First-principles data

Rh8W (I4/mmm, No. 139) | PET-OMAD-S (machine-learned potential) | volume 13.7 Å³ per atom
Mg2Cd3S3Se2 (Cm), N substituting for S (next to 1 Cd and 3 Mg), 1 in 9 | HSE06 | calculated gap between filled and empty levels 0.000 eV
ZnAuRbS2 (C2/m, No. 12), substitutional bromine impurity at the sulfur site, 1 in 12 | PBEsol | substitution energy 1.26 eV
(0001) W3Ti surface (R-3m, No. 166), 3.7 Å film | HSE06 (remark: doubtful: it includes the strain energy of another functional's geometry) | surface energy 3.28 J/m²
(11-20) MoVTaC2 surface (R3m, No. 160), 9.1 Å film | r2SCAN | surface energy 3.18 J/m²
Co8Ta (I4/mmm, No. 139) | r2SCAN | volume 11.4 Å³ per atom
ZnPd2Pt5 (I4/mmm, No. 139) | r2SCAN | lattice constant a 3.896 Å | lattice constant c 15.71 Å
TaSiC2 (P1, No. 1) | r2SCAN | density of states within about 0.4 eV of the Fermi level 0.309 states/eV per atom
CaSrNI (R-3m, No. 166) | PET-OMat-S+D3(BJ) (machine-learned potential) | formation energy -1.39 eV per atom
V6MoWMn8 (Fmmm) | rMS-RPBEl (remark: doubtful: it includes the strain energy of another functional's geometry) | formation energy -0.20 eV per atom
Ti3Mo2Al (P4/mmm) | EAM (force field) (remark: doubtful: it relaxed to a cell whose proportions differ from the given one's by over 8%) | elastic constant C44 77.45 GPa | Poisson's ratio (Hill average) 0.318 | longitudinal speed of sound in a polycrystal 5.810 km/s | transverse speed of sound in a polycrystal 3.001 km/s | elastic Debye temperature 390.0 K
Ti2Pd3 (C2/m), In substituting for Ti, 1 in 12 | r2SCAN+D3(BJ)-ATM (remark: doubtful: it includes the strain energy of another functional's geometry) | substitution energy -0.06 eV
ZnNi4U (F-43m, No. 216), neutral uranium vacancy, 24-atom cell | HSE06 | density of states within about 0.4 eV of the Fermi level 0.604 states/eV per atom
(101) NiPdLa4 surface (P4/mcc, No. 124), 7.1 Å film | MACE-MPA-0 (machine-learned potential) | surface energy 0.64 J/m²
CePd2In (P63/mmc) | PBEsol | lattice constant a 4.600 Å | lattice constant c 8.876 Å | density 9.552 g/cm³ | mean distance to the nearest neighbour 2.811 Å | shortest distance between two atoms 2.759 Å; vs measured: a = 4.627, c = 9.197 Å (diffraction)
AuNi4S8 (F-43m, No. 216), neutral sulfur vacancy (3-fold site), 26-atom cell | HSE06 | density of states within about 0.4 eV of the Fermi level 0.309 states/eV per atom
(100) Ga2In2Ca surface (I4/mmm, No. 139), 9.1 Å film | r2SCAN | surface energy 0.56 J/m²
K2B2S7 (P-1, No. 2), neutral sulfur vacancy (site 2 of 4), 44-atom cell, from the pure elements | LDA (remark: doubtful: it includes the strain energy of another functional's geometry) | formation energy 1.16 eV
NaPbIrH6 (F-43m), Pt substituting for Ir, 1 in 4 | LDA (remark: doubtful: it includes the strain energy of another functional's geometry) | substitution energy 1.21 eV
La3Ba3As2PSe3 (Cm, No. 8) | MACE-MPA-0 (machine-learned potential) | volume 33.0 Å³ per atom
Al3PdRh2 (P4/mmm, No. 123), substitutional gold impurity at the palladium site, 1 in 4 | r2SCAN | lattice constant a 2.940 Å | lattice constant c 9.524 Å | mean distance from the doped site to its 14 nearest neighbours 2.845 Å | change in volume per atom 1.111 %
In4Pd5Pt4 (P-1, No. 2), substitutional aluminum impurity at the indium site, 1 in 8 | HSE06 (remark: doubtful: it includes the strain energy of another functional's geometry) | substitution energy -0.83 eV
In2ZnSe4, substitutional gallium impurity at the zinc site in a sheet, 1 in 4 | MS-PBEl (remark: doubtful) | work function 5.18 eV
AlPt5 (P4/mmm, No. 123) | MEAM (force field) | volume 14.8 Å³ per atom
AgAuYCa (F-43m, No. 216), neutral silver-on-gold antisite defect, 32-atom cell, from the pure elements | PBEsol | formation energy 0.99 eV
ZnBeS2, (11-20)-oriented film, about 7 Å thick ({110} on the underlying cubic axes), with Se for the outermost S | HSE03 | calculated band gap 3.83 eV
Cu5AgP (P4/mmm, No. 123), neutral silver vacancy, 28-atom cell | r2SCAN | mean outward shift of the defect site's first shell of neighbours -0.080 Å | largest shift of a host atom 0.110 Å
TiGaF5 (C2/c), neutral F vacancy (site 3 of 3), 28-atom cell | r2SCAN | net spin moment of the cell 1 μB | largest spin moment on one atom 0.316 μB
La5Ir2Sn (Fmmm), neutral La vacancy (3-fold site), 32-atom cell, from the pure elements | r2SCAN | formation energy 1.55 eV
(110) Rh2ZrHf3 surface (P4/mmm, No. 123), 9.2 Å film | LDA | density of states within about 0.2 eV of the Fermi level 0.818 states/eV per atom
CeN (Fm-3m, No. 225) | r2SCAN | density of states within about 0.4 eV of the Fermi level 1.225 states/eV per atom
monoclinic Nb6C5, substitutional cadmium impurity at the niobium site (site 2 of 2), 1 in 18 | HSE06 | substitution energy 4.86 eV